Simulation summary

PBE gives a two-dimensional crystal of ZnBi2Se4 an electron affinity of 4.68 eV.

When BaS (cubic, Fm-3m) is measured, the electron affinity is 0.84 eV (800 K). PBE predicts that rock-salt BaS(110) surface (space group Fm-3m) (film thickness 6.8 Å) has an electron affinity of 2.29 eV.

When InSe (layered, R3m) is measured, the electron affinity is 4.45 eV (few layers). PBE+D3(BJ) gives a two-dimensional crystal of beta-InSe (2-layer-thick film) an electron affinity of 4.64 eV.

In experiments on PbSe (Fm-3m), the electron affinity is 4.2 eV. r²SCAN gives B1 PbSe(001) surface (film thickness 15.5 Å) an electron affinity of 3.65 eV.